Simulation summary

crystal; symmetry; case; functional; remark; result; measured
Al₂CS; R3̄m, No. 166; -; r2SCAN; -; "absorption length at 30.4 nm (TDDFT) 135.1 nm; absorption length at 58.4 nm (TDDFT) 24.4 nm; TDDFT reflectance at 30.4 nm 0.30 %; TDDFT reflectance at 58.4 nm 10.1 %"; -
AgAsS; Pnma; -; r2SCAN+rVV10; -; bulk modulus K 57 GPa; -
MnCo₅; P6̄2m, No. 189; -; r2SCAN; -; magnetization M 2.09 Bohr magnetons per atom; -
Ca₃Zn; Cmcm, No. 63; -; r2SCAN; -; "minimum ħω_p over polarizations 3.03 eV; plasma frequency anisotropy ωp,mid/ωp,max along the principal axes 0.97; integrated solar absorptance A_sol of an optically flat surface 29 %; T_vis (daylight, 10 nm thick film) 53.2 %; plasmonic quality factor −ε1/ε2 at 555 nm 1.46; optical reflectance for 555 nm light 69 %"; -
Hg₃GeO₄; P1, No. 1; -; r2SCAN; -; cell volume per atom 18.3 Å^3/atom; -
Cu₄ZrSe₄; I4̄2m, No. 121; -; HSE06; -; cell volume per atom 21.4 Å^3/atom; -
ErAu2In; Fm-3m; -; r2SCAN, from the optical spectrum; -; Drude plasma frequency 6.61 eV; -
La₅Au₂ (301̄) surface; C2/c, No. 15; -; r2SCAN; -; specific surface energy 0.86 J/m2; -
RuNbO₄; Cmmm, No. 65; -; r2SCAN; -; "ρ 6.33 g/cc; ΔE vs. competing phases 97 meV/atom; cohesive energy per atom 6.05 eV atom⁻¹; DOS at the Fermi level 0.30 per eV per atom"; -
Li2O; Fm-3m; -; HSE06; -; cell volume per atom 7.9 Å^3/atom; volume 8.23 Å³/atom (diffraction)
ZnTi₄N₃; P6₃/mmc, No. 194; -; r2SCAN; -; magnetization M 0.00 Bohr magnetons per atom; -
Mg4Te3Se; P-4m2; -; r2SCAN with independent particles and G0W0's gap, at long wavelengths; -; "long-wavelength birefringence in the independent-particle approximation 0.009; static refractive index in the independent-particle approximation 2.12"; -
RbZnI3; Cmc21; -; HSE06; -; calculated bandgap 4.06 eV; -
Fe₅Co₆Si; Immm, No. 71; -; r2SCAN; -; "modulus of rigidity 120 GPa; tensile modulus 300 GPa"; -
MgZnO₂; Pmc2₁, No. 26; -; r2SCAN; -; formation energy per atom -2.25 eV atom⁻¹; -
NiV2O6; P-1; (010) surface; r2SCAN+U+rVV10; -; ionization potential (IP) 7.76 eV; -
CaNiP₂O₇; P1̄, No. 2; -; Boltzmann equation in r2SCAN+U; without scattering by spins; "κ_lat anisotropy (most conductive over least conductive direction) at T = 300 K calculated with r2SCAN+U 1.52; smallest principal value of the r2SCAN+U lattice thermal conductivity tensor at 300 K 1.71 W/mK; κl,avg (300 K, phonon BTE, r2SCAN+U) 2.17 W/mK"; -
AgZnInSe₃; C222₁, No. 20; -; HSE06; -; calculated lowest direct bandgap 1.25 eV; -
Hf₃AlC₄; Pm3̄m, No. 221; -; r2SCAN; -; formation energy per atom -0.58 eV atom⁻¹; -
CoAs₂O₆; P3̄1m, No. 162; -; r2SCAN+U, with HSE06's ε∞; -; εs 10.3; -
Mo2O3; R-3c; -; Boltzmann equation in r2SCAN; -; "Wigner coherence term as a fraction of the total lattice thermal conductivity at 300 K (r2SCAN, Boltzmann transport) 0.00 %; mean fractional phonon linewidth at T = 300 K from r²SCAN Boltzmann transport calculations 0.50 %"; -
Zr8Sn; I4/mmm; -; r2SCAN; -; calculated bandgap 0.00 eV; -
Gd₃ScO₆; Cmc2₁, No. 36; -; HSE06, on the structure from r2SCAN; -; high-frequency dielectric constant ε∞ 3.97; -
LiSrGa₄; P6̄m2, No. 187; -; r2SCAN; -; calculated bandgap 0.00 eV; -
Ta₄Nb₄Ru (011̄2) surface; R3, No. 146; -; r2SCAN+rVV10; -; specific surface energy 3.07 J/m2; -
Ir₅Pt₄ (211) surface; I4/mmm, No. 139; -; r2SCAN; -; specific surface energy 2.38 J/m2; -
ScZrOs₂; Fm3̄m, No. 225; -; r2SCAN; -; "ρ 12.67 g/cc; ΔE vs. competing phases 6 meV/atom; cohesive energy per atom 7.04 eV atom⁻¹; DOS at the Fermi level 0.49 per eV per atom"; -
NbSb6O12; R-3; -; r2SCAN; -; "ρ 5.54 g/cc; ΔE vs. competing phases 116 meV/atom; cohesive energy per atom 4.52 eV atom⁻¹; DOS at the Fermi level 0.39 per eV per atom"; -
SrMn(SeO₃)₂; P2₁/c, No. 14; -; Meep, on r2SCAN+U with the gap of HSE06; -; "extinction ratio of the wire grid at 248 nm 1.4 dB; wire-grid transmittance T at λ = 248 nm 94 %"; -
pilsenite (Bi₄Te₃); R3̄m, No. 166; -; PBEsol; -; "modulus of rigidity 26 GPa; tensile modulus 64 GPa"; -
CaGaGeH; P3m1, No. 156; -; r2SCAN; -; ion-clamped dielectric constant (r²SCAN) 13.61; -
Sc₂WC₂; P3̄m1, No. 164; -; r2SCAN; -; magnetization M 0.00 Bohr magnetons per atom; -